Calculations on Cd₅S₃SeTe (11-20) in R3m, rhombohedral (8.5 Å thick layer) with PBE+D3(BJ) yield a calculated bandgap energy of 1.5 eV.

With PBE, we obtain for wurtzite carborundum (10-10) (slab thickness 13.3 Å, H-passivated) a calculated bandgap energy of 2.6 eV. Measurements on bulk SiC (2H, P63mc) find a band gap of 3.2 eV.

With PBEsol, we obtain for MnAu4 in I4/m a calculated bandgap energy of 0.0 eV.

Calculations on Ta₂CP in P4/mmm, tetragonal with LDA yield a calculated bandgap energy of 0.0 eV.

Calculations on CdTiO₃ (cadmium titanium oxide) in R32, rhombohedral with GW (G0W0 from PBE) yield a calculated bandgap energy of 3.3 eV. In the lab, CdTiO3 (Pnma) shows a band gap of 2.8 eV (powder, diffuse reflectance).

With RPBE+D3, we obtain for a (010) film of GaAl2P3 (about 12 Å thick ({110} on the underlying cubic axes), with Sb for the outermost P) a calculated bandgap energy of 0.2 eV.

With HSEsol, we obtain for the (11-20) surface of GeC in R-3m (8.1 Å film) a calculated bandgap energy of 0.0 eV.

Calculations on PbGeO₄ in Pmn2₁, orthorhombic with HSE06 yield a calculated bandgap energy of 1.3 eV.

Calculations on the (11-20) surface of wurtzite AlP in P63mc (17.4 Å film) with HSE06@PBE yield a calculated bandgap energy of 2.6 eV. Experiment gives bulk AlP (phase not stated) a band gap of 2.45 eV (approximate).

Calculations on the (010) surface of InGa2Al2As5 in Cm (6.2 Å film) with PBE0@PBE yield a calculated bandgap energy of 1.7 eV.

Calculations on TaC (tantalum monocarbide) in Immm, orthorhombic with revPBE yield a calculated bandgap energy of 0.0 eV.

With PBE+D3(BJ), we obtain for a sheet of LiBiCl4 in C2/m (1 layer) a calculated bandgap energy of 2.9 eV.